First-principles data

1. KZrO3 (C2/m, no. 12): MACE-MPA-0+D3(BJ) (machine-learned potential) compression modulus 98 GPa
2. NbW3S4Te4 (Pm, no. 6), chlorine substituting for sulfur (ClS) (site 2 of 4), on 1 of 8 sublattice sites: r2SCAN+D3(BJ) near-Fermi-level density of states (DOS, window half-width ≈ 0.4 eV) 0.298 states/eV per atom
3. SrCaAg (I4mm), (100) surface, 3.8 Å film: EV93 (remark: doubtful: the cells may differ in a second way, such as a distortion that only some of them made, so their differences needn't come from the stated change) near-Fermi-level density of states (DOS, window half-width ≈ 0.2 eV) 0.473 states/eV per atom
4. BaSrPt (110) (F-43m, no. 216), 15.8-Å-thick slab: HSE (remark: doubtful: it includes the strain energy of another functional's geometry) surface energy 0.42 J m-2
5. ordered In0.5Ga0.5F3 (R-3, no. 148): GGA-PBEsol E_form -2.57 eV atom⁻¹
6. Rb2TeBr3ClI2 (Cm, no. 8): r²SCAN (remark: doubtful) average electron effective mass 0.57 m_e
7. α-SnO (P4/nmm, no. 129), thallium substituting for tin (TlSn), on 1 of 16 sublattice sites: HSE (remark: doubtful: it includes the strain energy of another functional's geometry) ΔE_sub 0.67 eV
8. Y2NiAl4Si2 (I4/mmm, no. 139), neutral yttrium vacancy defect (VY), 36-atom supercell, elemental reference states: optB86b-vdW (remark: doubtful: it includes the strain energy of another functional's geometry) formation energy E_f 3.06 eV
9. TiMnGaC (P-6m2, no. 187), neutral carbon vacancy defect (VC), 32-atom supercell: GGA-PBEsol near-Fermi-level density of states (DOS, window half-width ≈ 0.4 eV) 0.678 states/eV per atom, spin polarization near the Fermi level -13.19 %, total spin moment m_s of the cell 9.246 Bohr magnetons, largest atomic spin magnetic moment 1.213 Bohr magnetons
10. Ti4RhCo (P4/mmm, no. 123): GGA-PBEsol v_t (polycrystal) 3.411 km/s, θ_D from elastic constants 467.0 K
11. Ta3Ir (Pm-3n), Hf substituting for Ta, 1 in 24: r²SCAN (remark: doubtful) ΔE_sub 0.04 eV
12. BaZrN2 (100) (P4/nmm, no. 129), 6.2-Å-thick slab: r²SCAN VBM depth below vacuum 2.74 eV
13. YSi2 (P6/mmm), Sn substituting for Y, 1 in 8: MGGAC near-Fermi-level density of states (DOS, window half-width ≈ 0.4 eV) 0.493 states/eV per atom
14. Cd5SSeTe3 (R3m): PET-OMat-S (machine-learned potential) Voigt–Reuss–Hill shear modulus 14.14 GPa, VRH-averaged elastic modulus E 37.80 GPa, elastic constant C11 60.71 GPa, elastic constant C12 28.35 GPa, elastic constant C13 25.14 GPa, elastic constant C33 67.61 GPa
15. AuBe5-type UNi5, neutral interstitial hydrogen atom (H(i)), 24-atom supercell: DFT-LDA calculated highest occupied to lowest unoccupied eigenvalue gap 0.000 eV
16. CaAg2IrF8 (P2/m, no. 10): r²SCAN a-axis lattice constant 4.177 angstrom, unit-cell edge length b 7.187 angstrom, c lattice constant 5.613 angstrom
17. A15 Ti3Au, chromium substituting for gold (CrAu), on 1 of 8 sublattice sites: HSE near-Fermi-level density of states (DOS, window half-width ≈ 0.4 eV) 0.797 states/eV per atom
18. La2Ni3MnGe4 (P-4m2, no. 115), indium substituting for germanium (InGe) (site 1 of 3), on 1 of 16 sublattice sites: r²SCAN a-axis lattice constant 4.208 angstrom, c lattice constant 10.10 angstrom, average distance from the impurity site to the 4 nearest atoms 2.543 angstrom, change in average atomic volume 1.114 %
19. PtNiZn3 (C2/c), (110) surface, 8.2 Å film: MACE-MPA-0 (machine-learned potential) surface energy 1.19 J m-2
20. HfZr5P6 (C2/m, no. 12), tantalum substituting for zirconium (TaZr) (site 3 of 3), on 1 of 15 sublattice sites: HSE near-Fermi-level density of states (DOS, window half-width ≈ 0.4 eV) 0.427 states/eV per atom
21. Ba3Y4O9 (R3), La substituting for Y (site 2 of 4), 1 in 8: GW (G0W0 from r2SCAN) calculated largest spacing between adjacent energy levels near the Fermi level 4.704 eV, calculated highest occupied to lowest unoccupied eigenvalue gap 4.704 eV [observed: undoped Ba3Y4O9 (R3): band gap 5.59 eV (powder, diffuse reflectance)]
22. Ti5In3 (P63/mcm): r2SCAN-L near-Fermi-level density of states (DOS, window half-width ≈ 0.4 eV) 1.167 states/eV per atom
23. YScAsTe (11-20) (R3m, no. 160), 10.0-Å-thick slab: HSEsol calculated band gap E_g 0.00 eV
24. In7As3Sb4 (R3m, no. 160), tin substituting for antimony (SnSb) (site 4 of 4), 8.33% Sn doping: BEEF-vdW (remark: doubtful) total spin moment m_s of the cell 0.257 Bohr magnetons, largest atomic spin magnetic moment 0.030 Bohr magnetons
25. La2Ni2Ga (Cmmm), (100) surface, 7.9 Å film: optB88-vdW work function φ 2.45 eV
26. Sc2Ni3Sn2 (R3m, no. 160): GGA-PBEsol near-Fermi-level density of states (DOS, window half-width ≈ 0.4 eV) 0.665 states/eV per atom
27. ZrGa2 (Cmmm), (010) surface, 6.4 Å film: r²SCAN near-Fermi-level density of states (DOS, window half-width ≈ 0.2 eV) 0.335 states/eV per atom
28. Mn2Ge, (10-10) film, thickness ≈ 14 Å: HSEsol near-Fermi-level density of states (DOS, window half-width ≈ 0.2 eV) 0.304 states/eV per atom, spin polarization near the Fermi level -13.31 %, largest atomic spin magnetic moment 4.106 Bohr magnetons
29. BaLaMn2S5 (P4/mmm, no. 123), iodine substituting for sulfur (IS) (site 2 of 2), on 1 of 20 sublattice sites: GGA-PBEsol (remark: not the ground state) spin polarization near the Fermi level -13.03 %, total spin moment m_s of the cell 35.06 Bohr magnetons, largest atomic spin magnetic moment 3.798 Bohr magnetons
30. InAl3As4 (P3m1), neutral Al vacancy (site 3 of 3), 32-atom cell: GGA-PBEsol (remark: doubtful: the moment doesn't fit the electron count, so bands are partly filled on this k-mesh) total spin moment m_s of the cell 0.773 Bohr magnetons, largest atomic spin magnetic moment 0.149 Bohr magnetons
31. Ni3Si4 (001) (C2/m, no. 12), 4.5-Å-thick slab: r²SCAN near-Fermi-level density of states (DOS, window half-width ≈ 0.2 eV) 0.570 states/eV per atom
32. MoSn2O6 (P42/mnm): r2SCAN+D3(BJ) largest atomic spin magnetic moment 1.254 Bohr magnetons